Simulation summary

compound  symmetry  system  functional  remark  result  expt.
Lu6PtCl10  P-1  -  HSE06  -  theoretical energy band gap 1.40 eV  -
ZrMoP₂  Imm2  -  r2SCAN  -  spectrally averaged (700–1350 nm) volume-normalised absorption of a small nanosphere in water 3.5 μm² per μm³; spectrally averaged (400–700 nm) volume-normalised absorption of a small nanosphere in water 10.1 μm² per μm³  -
SiICl  P2₁/m  -  r2SCAN+rVV10  -  mean atomic volume 32.4 Å³ per atom  -
Rb2Bi2O5  Pbam  -  r2SCAN, for the best-conducting or the mean polarisation  -  photon energy at which the interband ε_2 reaches 1 for the best-conducting or the mean polarization 1.57 eV  -
Ti₄MoC₅  R3̄m  -  r2SCAN  -  magnetic moment per atom 0.00 μ_B/atom  -
Hg₃Cl₂  I4/mmm  -  r2SCAN+rVV10  -  ρ 7.06 g/cm³; energy relative to competing phases 102 meV per atom; crystal binding energy relative to isolated atoms 1.46 eV atom⁻¹  -
Ta₃Au₇Cd₆  P4/mmm  -  r2SCAN+rVV10  -  ρ 14.75 g/cm³; energy relative to competing phases 23 meV per atom; crystal binding energy relative to isolated atoms 3.91 eV atom⁻¹; D(E_F) 0.33 per eV per atom  -
elpasolite Cs₂NaBiF₆  -  -  r2SCAN  -  magnetic moment per atom 0.00 μ_B/atom  -
NdYSbTe₃  P4/nmm  -  r2SCAN+rVV10  -  mean atomic volume 29.3 Å³ per atom  -
Ba₂PdH₆  I4/mmm  -  r2SCAN  -  formation enthalpy -0.50 eV atom⁻¹  -
HfCoH₃  Cmcm  -  r2SCAN  -  maximum local magnetic moment 1.06 μ_B; saturation magnetization 0.00 T; unsigned degree of spin polarisation at E_F 0.0 %; energy of the lowest non-ferromagnetic order relative to the ferromagnetic state -52 meV per magnetic atom  -
NaZrMnH₆  P3m1  -  r2SCAN  -  magnetic moment per atom 0.00 μ_B/atom  -
HBr  Cmc21  -  HSE06  -  theoretical energy band gap 6.21 eV  -
Y₆C₃I₇  Cm  -  PBE  -  magnetic moment per atom 0.00 μ_B/atom  -
CaCu  Cmcm  -  r2SCAN  -  300 K resistivity of 8-nm-wide square nanowires calculated with the r²SCAN functional 12.1 uOhm cm  -
epsilon-ZrH₂  -  -  r2SCAN  -  300 K resistivity of 8-nm-wide square nanowires calculated with the r²SCAN functional 36.0 uOhm cm  -
W₂PSe₄Cl₃  R3  -  G0W0 with the Wannier-Mott model (from r2SCAN)  with the binding by the Wannier-Mott model  theoretical G0W0+BSE optical gap 1.95 eV  -
CuHf₂S₄  Fd3̄m  -  r2SCAN  -  magnetic moment per atom 0.00 μ_B/atom  -
Y₂AsS  R3̄m  -  PBEsol  -  smallest principal value of the phonon-limited resistivity tensor at 300 K 15.73 uOhm cm; maximum-to-minimum directional resistivity ratio 1.17; phonon contribution to the electrical resistivity at 77 K (Ziman formula) 2.41 uOhm cm; temperature coefficient of resistivity (TCR) due to electron-phonon scattering at 300 K 0.37 % per K; electron mean free time in the Drude model at 300 K 11.3 fs; plasma frequency (PBEsol) 5.00 eV  -
Zr₂Ga  I4/mcm  -  PBEsol, at 300 K with vibrations  -  vibrationally corrected PBEsol equilibrium volume at 300 K 19.89 Å³ per atom  volume = 20.39 Å³/atom (diffraction)
TiSiS  I4/mmm  -  PBEsol with the coupling to phonons  -  Sommerfeld coefficient 5.10 mJ/(mol K²)  -
TiRh₆SiB₃  P6̄m2  -  r2SCAN  -  formation enthalpy -0.47 eV atom⁻¹  -
Cr₄AlB₄  Immm  -  r2SCAN  -  maximum local magnetic moment 0.63 μ_B; saturation magnetization 0.00 T; unsigned degree of spin polarisation at E_F 0.0 %; energy of the lowest non-ferromagnetic order relative to the ferromagnetic state -5 meV per magnetic atom  -
KZnSb  P4/nmm  -  HSE06+D3  -  theoretical energy band gap 0.00 eV  -
Sr2AlSbO6  P-3m1  -  r2SCAN  -  conduction-band effective mass 0.42 m_e  -
YIr₂Si₂  I4/mmm  -  PBEsol  -  bulk resistivity at room temperature 17.5 uOhm cm  -
Na₃CuO₂  Ibam  -  r2SCAN  -  mean atomic volume 13.4 Å³ per atom  -
copper β-alumina (CuAl₁₁O₁₇)  -  -  r2SCAN  -  static relative permittivity 10.6  -
CaMg₂N₂  P3̄m1  -  HSE06  -  magnetic moment per atom 0.00 μ_B/atom  -
TlAuSe  P4/nmm  -  r2SCAN+rVV10  -  magnetic moment per atom 0.00 μ_B/atom  -
ZnTiWO₆  R3  -  r2SCAN  -  ρ 6.31 g/cm³; energy relative to competing phases 94 meV per atom; crystal binding energy relative to isolated atoms 5.91 eV atom⁻¹  -
KAuTe  Cmcm  temperature: 600, doping: 20  a relaxation time of 10 fs in r2SCAN  -  doping-optimized n-type power factor at 600 K for a 10 fs scattering time 14.9 μW/(cm K²); maximum p-type power factor at 600 K (τ = 10 fs) 51.1 μW/(cm K²)  -